First-principles data

Within HSE06, Ca$_{3}$N$_{4}$ (P-1) is found to have a calculated E$_{gap}$ of 1.06 eV. Interstitial H in alpha-SnO (P4/nmm) was studied in a hydrogen-like model (on r²SCAN+rVV10's band mass) (remark: a hydrogen-like estimate), where its distance of the deepest charge transition level from the closer band edge equals 0.01 eV and its depth of the donor charge transition level from the CBM equals 0.01 eV. Within a learned potential, on slabs that it relaxed and DFT didn't, ZnGa$_{2}$GeAs$_{4}$ (I-4) is found to have an area-weighted surface energy of the Wulff shape (MLIP-relaxed slabs, no DFT relaxation) of 0.92 J/m², a relative area of the predominant {hkl} family on the equilibrium crystal shape (ECS), from MLIP-optimized slabs without DFT reoptimization of 59 %, a flatness of the equilibrium crystal shape from slabs relaxed with a machine-learning potential rather than DFT of 1.02, an equilibrium morphology elongation (slabs optimised with an ML potential, not with DFT) of 1 and an ECS sphericity from MLFF-relaxed slabs without DFT relaxation of 0.94. Within HSE06, YBiFeCrO$_{6}$ (Pc) is found to have a calculated E$_{gap}$ of 2.56 eV. Within r²SCAN+rVV10, a Bi$_{2}$OSe$_{2}$(001) slab (P4/nmm) is found to have an EA (semi-local DFT) of 4.45 eV and a semilocal ionization energy of 5.34 eV. Within r2SCAN, Na$_{2}$La$_{2}$Ag(BO$_{3}$)$_{3}$ (Ima2) is found to have a bulk modulus B of 85 GPa. NaLa3GeSe3 (I4132) was studied in HSE06, where its calculated E$_{g}$^dir equals 0.51 eV and its calculated band gap including spin-orbit coupling equals 0.38 eV. Ag$_{8}$InAl$_{6}$MoF$_{32}$ (P-1) was studied in r2SCAN, where its formation energy equals -2.76 eV atom⁻¹. Within r2SCAN, KIr$_{2}$O$_{4}$ (P2$_{1}$/m) is found to have a calculated E$_{gap}$ of 0.00 eV. Ti2BO (Cmcm) was studied in r2SCAN, where its calculated E$_{gap}$ equals 0.00 eV. an ordered GaAs$_{0.875}$P$_{0.125}$(110) slab (F-43m) was studied in r2SCAN, where its specific surface energy equals 0.74 J/m². Ca$_{3}$Sc$_{7}$Pt$_{9}$ (R3m) was studied in r2SCAN, where its formation energy equals -1.19 eV atom⁻¹. BaCa$_{4}$Si$_{2}$N$_{6}$ (C2/c) was studied in an estimate of Ce³⁺'s light (PBEsol ΔSCF and a learned potential's force constants, scaled to measurement), where its estimated Ce³⁺ 5d→4f emission energy equals 1.28 eV. Within r²SCAN+rVV10, Na$_{5}$VWSe$_{8}$ (C2) is found to have a G-modulus of 6 GPa and an E of 17 GPa. Within r2SCAN, Gd$_{3}$GaO$_{6}$ (Cmc2$_{1}$) is found to have a bulk modulus B of 145 GPa. PbCd3Ti4O12 (R-3) was studied in r2SCAN, where its cell volume per atom equals 12.9 Å³/atom. Within r²SCAN+DMFT at 600 K with a fixed double counting, paramagnetic, TaCo$_{2}$Zn (Fm-3m) (double counting: fixed, kelvin: 600) is found to have a DMFT spectral gap in the paramagnetic state of 0.0 eV. Li$_{4}$FeNb$_{3}$O$_{12}$ (R3) was studied in r2SCAN, where its bulk modulus B equals 124 GPa. Lu2Mg3O6 (Cmc21) was studied in HSE06, where its calculated E$_{gap}$ equals 5.36 eV. LiMg$_{2}$AlV$_{4}$O$_{8}$ (C222) was studied in r²SCAN+U, where its net magnetization equals 0.00 μB/atom. Rh$_{2}$TiSn (I4/mmm) was studied in r2SCAN, where its formation energy equals -0.78 eV atom⁻¹. Within r2SCAN, the hydrogen interstitial (H$_{i}$) in IrPtCu$_{2}$Be$_{4}$ (I4/mmm) is found to have a net spin moment change of the simulation cell after inserting one hydrogen atom of 0.00 Bohr magnetons. Within r2SCAN, CaSi$_{2}$Se$_{5}$ (Cmce) is found to have a net magnetization of 0.00 μB/atom. Mn$_{5}$Ir$_{4}$B$_{24}$ (P2/m) was studied in r2SCAN, where its formation energy equals -0.18 eV atom⁻¹.